First-principles data

Within r2SCAN, Ga-doped rocksalt Al0.75Sc0.25N with 25% of the cation sites substituted (fully relaxed, single Al24Sc12Ga12N48 SQS) is found to have a lattice constant a of 4.217 Å.
Within HSE06, wurtzite AlN with Ca on 4.17% of the cation sites and V on 2.08% of the cation sites (stress-free, one quasi-random Al45Ca2VN48 cell) (remark: not checked against measurements) is found to have a lattice constant a of 3.135 Å and a lattice constant c of 4.996 Å.
the perovskite polymorph of LaLuO3 ((001)-oriented film under 0% biaxial strain, Pnma phase, pseudocubic axes with a ≤ b) was studied in r2SCAN+rVV10 (remark: not checked against measurements), where its lattice constant a equals 4.150 Å, its lattice constant b equals 4.150 Å, its lattice constant c equals 4.151 Å, its volume per formula unit equals 71.47 Å³, its mean bond angle at the anions that join octahedra equals 143.0 degrees and its largest deviation of a cell angle from 90° equals 1.7 degrees.
Within LDA, wurtzite AlN with Ca on 16.7% of the cation sites and Sn on 16.7% of the cation sites (stress-free, one quasi-random Al32Ca8Sn8N48 cell) (remark: not checked against measurements) is found to have a lattice constant a of 3.253 Å and a lattice constant c of 5.182 Å.
Ga-substituted wurtzite AlN (83.3% cation-site substitution) (fully relaxed, single Ga40Al8N48 SQS) was studied in PBEsol, where its lattice constant a equals 3.170 Å and its lattice constant c equals 5.157 Å.
Within r2SCAN, Heusler Pd2HfAl [Fm-3m] (remark: the lattice has imaginary phonons at 295 K in one or more functionals) is found to have a lattice constant a of 6.3861 Å. In the lab, it shows a = 6.376 Å (polycrystal, powder XRD).
Within r2SCAN+rVV10, (Zn, Hf)-codoped w-Al0.67Sc0.33N with Zn on 2.08% and Hf on 2.08% of cation sites (fully relaxed, single Al30Sc16HfZnN48 SQS) (remark: not checked against measurements) is found to have a lattice constant a of 3.277 Å and a lattice constant c of 4.996 Å.
polar orthorhombic (Pca21) HfO2 with B on 12.5% of the cation sites and compensating vacancies on 3.12% of the O sites (stress-free, one quasi-random Hf28B4O62 cell) was studied in PBEsol (remark: not checked against measurements), where its lattice constant a equals 5.212 Å, its lattice constant b equals 5.081 Å and its lattice constant c equals 4.992 Å.